DFT results

Task: estimate the PET-OMat-S (machine-learned potential) result for Co4 Fe1 (C2/m) (under uniaxial strain of +3% in the [100] direction).
Answer: volume per atom 11.2 Å^3/atom

Q: What does PBE give for Te2MoO9 (P4/mmm)?
A: The volume per atom is 14.0 Å^3/atom.

Q: What does PBE give for ReMoO6 (P4/mmm)?
A: The volume per atom is 13.8 Å^3/atom.

Task: estimate the PBE result for Al2 As2 Ga1 P1 (P3m1).
Answer: volume per atom 22.7 Å^3/atom

Task: estimate the PBE result for rock-salt PbTe.
Answer: volume per atom 35.3 Å^3/atom
In experiments on PbTe (Fm-3m), the volume is 33.61 Å³/atom (298 K, diffraction).

Task: estimate the rev-vdW-DF2 result for Al1 B1 N2 (Aem2).
Answer: volume per atom 10.1 Å^3/atom

Q: What does PET-OMat-S (machine-learned potential) give for Co2 Fe3 Mn1 (Cmmm)?
A: The volume per atom is 11.4 Å^3/atom.

Task: estimate the LDA result for ordered Sn0.5Ge0.5 (Imm2).
Answer: volume per atom 28.2 Å^3/atom

Task: estimate the PBE result for Al2 Cu1 Ir1 (P4/mmm) (external pressure of 8 GPa).
Answer: volume per atom 12.9 Å^3/atom

Q: What does SevenNet-0 (machine-learned potential) give for GeSi2N4 (Pm) (at 20 GPa)?
A: The volume per atom is 10.4 Å^3/atom.

Task: estimate the EAM (force field) result for Ag1 Zr3 (Pm-3m) (ε_biax = -1.5% in the (001) plane).
Answer: volume per atom 21.7 Å^3/atom
In experiments on unstrained Ag1 Zr3 (P4/mmm), the volume is 20.78 Å³/atom (diffraction).

Q: What does PBE give for Ge6 Pb1 Si1 (Amm2)?
A: The volume per atom is 25.6 Å^3/atom.

Task: estimate the MACE-MPA-0+D3(BJ) (machine-learned potential) result for ordered Mg2Zr0.5Ti0.5O4 (C2/m) (under uniaxial strain of +1.5% in the [001] direction).
Answer: volume per atom 11.4 Å^3/atom

Task: estimate the PET-OMat-S+D3(BJ) (machine-learned potential) result for S (P3221) (at 4.5 GPa).
Answer: volume per atom 19.0 Å^3/atom
As measured, S (Fddd) at ambient pressure has a volume of 25.32 Å³/atom (diffraction).

Q: What does PBE give for CaMnO3 (Pnma) (no spin)?
A: The volume per atom is 10.3 Å^3/atom.

Q: What does PET-OMAD-S (machine-learned potential) give for Al2 Sn1 (Pnnm) (remark: doubtful: it relaxed to a cell whose proportions differ from the given one's by over 8%)?
A: The volume per atom is 23.2 Å^3/atom.

Q: What does MACE-MPA-0+D3(BJ) (machine-learned potential) give for Ga5P2As3 (R3m)?
A: The volume per atom is 21.8 Å^3/atom.

Task: estimate the PET-OMAD-S (machine-learned potential) result for Ag9 In1 Sn2 (P-6m2).
Answer: volume per atom 18.6 Å^3/atom

Q: What does LDA give for In2 N1 P1 (P-6m2)?
A: The volume per atom is 23.2 Å^3/atom.

Q: What does r2SCAN give for bcc K?
A: The volume per atom is 76.4 Å^3/atom.
In the lab, it shows a volume of 75.62 Å³/atom (diffraction).

Q: What does PET-OMat-S (machine-learned potential) give for PdInSn2 (P-3m1)?
A: The volume per atom is 24.9 Å^3/atom.

Q: What does r2SCAN give for As2 Mn1 Ni1 Sr1 (I-4m2)?
A: The volume per atom is 19.8 Å^3/atom.

Q: What does MACE-MPA-0 (machine-learned potential) give for Cd1 Li2 Pb1 (Fm-3m)?
A: The volume per atom is 20.5 Å^3/atom.
When Cd1 Li2 Pb1 (Fm-3m) is measured, the volume is 18.71 Å³/atom (diffraction).

Task: estimate the PBE result for Fe1 Li2 Mn1 O4 (P2).
Answer: volume per atom 9.2 Å^3/atom

Task: estimate the MACE-MPA-0 (machine-learned potential) result for Ba2 O3 Zn1 (C2/c).
Answer: volume per atom 18.3 Å^3/atom
As measured, Ba2 O3 Zn1 (C2/c) has a volume of 17.36 Å³/atom (diffraction).

Task: estimate the PBE result for C2 Ge2 Pb1 Si3 (Cmm2).
Answer: volume per atom 17.4 Å^3/atom

Task: estimate the PBE+D3(BJ) result for wurtzite CdTe (P6_3mc).
Answer: volume per atom 35.2 Å^3/atom
Experiment gives CdTe (F-43m) a volume of 34.01 Å³/atom (diffraction).

Q: What does PBE give for Cu1 Ge3 Te4 (Cmmm) (under uniaxial strain of +0.8% in the [001] direction)?
A: The volume per atom is 25.2 Å^3/atom.

Q: What does SevenNet-l3i5 (machine-learned potential) give for zinc-blende MoN?
A: The volume per atom is 12.8 Å^3/atom.
As measured, MoN (P63mc) has a volume of 10.01 Å³/atom (diffraction).

Task: estimate the PBE result for ordered CdSn0.5Ge0.5O3 (R3) (ε_biax = +0.5% in the (0001) plane).
Answer: volume per atom 11.9 Å^3/atom

Q: What does MACE-MPA-0 (machine-learned potential) give for Ag1 Mn3 Ni2 P3 (Amm2) (ε_biax = +0.8% in the (001) plane)?
A: The volume per atom is 13.0 Å^3/atom.

Task: estimate the PET-OMat-S (machine-learned potential) result for CsCl-type LiAg (Pm-3m) (-2% uniaxial strain along [110]).
Answer: volume per atom 16.1 Å^3/atom
Experimentally, unstrained LiAg (Pm-3m) has a volume of 15.90 Å³/atom (diffraction).